Simulation summary

| Formula | Space group | Case | Theory | Remark | Result | experiment |
|---|---|---|---|---|---|---|
| tetragonal Ti4TaN5 | I4/m | - | isotropic Eliashberg theory in r2SCAN | - | superconducting temperature by isotropic Eliashberg theory in r2SCAN 15.5 K | - |
| Sn2SbTe2 | R3m | - | HSE06 | - | calculated least direct gap 0.18 eV | - |
| LaAlB2O6 | R-3 | temperature: 300 | Boltzmann equation in PET-MAD, on a structure that the potential relaxed and DFT didn't | - | share of the lattice thermal conductivity that is tunnelling between modes at 300 K by the Boltzmann equation in a learned potential 18.00 %; share of the heat-carrying phonons' scattering that is by four-phonon collisions at 300 K by the Boltzmann equation in a learned potential 12.0 %; free path beyond which half of the heat is carried at 300 K by the Boltzmann equation in a learned potential 2.9 nm; lattice thermal conductivity along a at 300 K by the Boltzmann equation in a learned potential 3.27 W/(m K); lattice thermal conductivity along b at 300 K by the Boltzmann equation in a learned potential 3.27 W/(m K); lattice thermal conductivity along c at 300 K by the Boltzmann equation in a learned potential 2.05 W/(m K) | - |
| Li3(O2)F | P63/mmc | - | rev-vdW-DF2 | - | net magnetic moment 0.00 μB per atom | - |
| rhombohedral MgW6O12 | R3 | - | PBEsol | - | formation energy -2.06 eV per atom | - |
| WFe2B2 | P4/mbm | - | Meep, on r2SCAN | - | contrast of the mask's dense lines 95.9 %; mask's difference in best focus between two pitches 5.9 nm | - |
| tetragonal Si(SeO3)2 | P4_2/m | - | HSE06+D3 | - | calculated band gap 5.44 eV | - |
| olivine-type Mn2GeTe4 (101) | - | - | r²SCAN | - | surface energy 0.37 J/m² | - |
| orthorhombic Au3Sn | Pmmn | - | r2SCAN+rVV10, from the Fermi surface | - | mean plasma frequency 6.37 eV | - |
| FeBe4B | R3m | - | LDA | - | density 4.00 g/cm³; states at Fermi level 0.62 per eV per atom | - |
| trigonal Sb2Te | P-3m1 | - | G0W0@r2SCAN | - | lifetime of electrons at 2 eV by G0W0 12.1 fs; inelastic mean free path of electrons at 2 eV by G0W0 14.5 nm; inelastic mean free path of electrons at 5 eV by G0W0 2.2 nm; lifetime of holes at 2 eV by G0W0 7.8 fs; inelastic mean free path of holes at 2 eV by G0W0 9.2 nm | - |
| β-In2Se3 | R-3m | carriers: both | HSE06 with spin-orbit coupling where it matters, at 300 K | - | density-of-states mass of the electrons in HSE06 0.45 mₑ; density-of-states mass of the holes in HSE06 3.22 mₑ | - |
| orthorhombic Mg2BeTeSe2 | Imm2 | - | r2SCAN+rVV10 | - | net magnetic moment 0.00 μB per atom | - |
| tetragonal ordered ZnGe0.5Si0.5N2 | I-4 | temperature: 300, carriers: electrons, doping: 19 | r²SCAN | - | longitudinal modulus, as AMSET was given it 355 GPa | - |
| trigonal MgAgB | P-3m1 | - | r²SCAN | - | density 5.70 g/cm³; energy above competing phases 73 meV/atom; cohesive energy 3.70 eV/atom; states at Fermi level 0.22 per eV per atom | - |
| orthorhombic Ni2GaO4 | Imma | - | r²SCAN | - | formation energy -1.47 eV per atom | - |
| LN-type ZnSnO3 | - | - | r²SCAN | - | calculated band gap 1.98 eV | band gap = 3.4 eV |
| tetragonal Sr6CaBi2F10 | I4/mmm | - | r2SCAN, from the optical spectrum | - | plasma energy of the free electrons 3.49 eV | - |
| monoclinic Na2PbNiO4 | P2/c | temperature: 300 | r2SCAN+U | without scattering by spins | lattice thermal conductivity in its best direction at 300 K by the Boltzmann equation in r2SCAN+U 5.63 W/(m K); mean lattice thermal conductivity with one isotope of each element at 300 K by the Boltzmann equation in r2SCAN+U 4.53 W/(m K); lattice thermal conductivity along a at 300 K by the Boltzmann equation in r2SCAN+U 3.69 W/(m K); lattice thermal conductivity along b at 300 K by the Boltzmann equation in r2SCAN+U 4.49 W/(m K); lattice thermal conductivity along c at 300 K by the Boltzmann equation in r2SCAN+U 5.63 W/(m K) | - |
| monoclinic SrTa2Si4O14 | Cm | - | HSE06 | - | calculated least direct gap 5.46 eV | - |
| BiSb4S8 | F-43m | - | r2SCAN+rVV10 | - | least plasma energy over polarisations 1.08 eV; ratio of the second-greatest to the greatest of the three principal plasma energies 1; share of sunlight that a flat surface absorbs 67 %; transmittance of daylight through a film 200 nm thick 1 %; plasmonic quality −ε1/ε2 at 555 nm 0.00; reflectance at 555 nm 40 % | - |
| monoclinic HoYO2(O2) | Cm | temperature: 300 | Boltzmann equation in r2SCAN | - | mean lattice thermal conductivity in r2SCAN at 300 K 15.4 W/(m K); lattice thermal conductivity in its worst direction at 300 K by the Boltzmann equation in r2SCAN 12.79 W/(m K); ratio of the best direction's lattice thermal conductivity to the worst's at 300 K by the Boltzmann equation in r2SCAN 1.34; mean width of the phonons, as a share of their frequency, at 300 K by the Boltzmann equation in r2SCAN 1.31 %; share of the lattice thermal conductivity that is tunnelling between modes at 300 K by the Boltzmann equation in r2SCAN 1.04 % | - |
| tetragonal LiZr3N4 | I4/mmm | - | PBEsol | - | resistivity at 300 K of a square wire 8 nm wide 31.0 μΩ cm | - |
| tetragonal PbLa2Se4 | I-42d | - | HSEsol | without LO-TO splitting | highest zone-center phonon frequency 174 cm⁻¹ | - |
| MgWO4 | Cmmm | - | r²SCAN | - | net magnetic moment 0.00 μB per atom | - |
| monoclinic KInSb4 | C2 | temperature: 600, bands: hse06, carriers: electrons, doping: 19 | strained cells' levels (r2SCAN, without spin-orbit coupling) | - | electrons' deformation potential 1.8 eV | - |
| triclinic InNbI3 | P-1 | - | r2SCAN+rVV10 | - | density 5.92 g/cm³; energy above competing phases 112 meV/atom; cohesive energy 3.22 eV/atom | - |
| Ag2HgSiTe4 | Pc | temperature: 300 | r²SCAN | - | lattice thermal conductivity along c at 300 K by the Boltzmann equation in r2SCAN 0.47 W/(m K) | - |
| β-AlF3 | - | - | r²SCAN | - | net magnetic moment 0.00 μB per atom | - |
| cubic HoS | Fm-3m | - | isotropic Eliashberg theory in PBEsol | - | superconducting temperature by isotropic Eliashberg theory 2.2 K | - |
| rhombohedral Pb2FeNbO6 | R3 | - | PBEsol+U | - | largest harvesting figure e31,f²/ε 45.2 GPa | - |
| monoclinic FeNiSb6 | C2/m | - | r²SCAN | - | calculated band gap 0.00 eV | FeNiSb6 (alloy, Im-3): band gap = 0.16 eV (approximate) |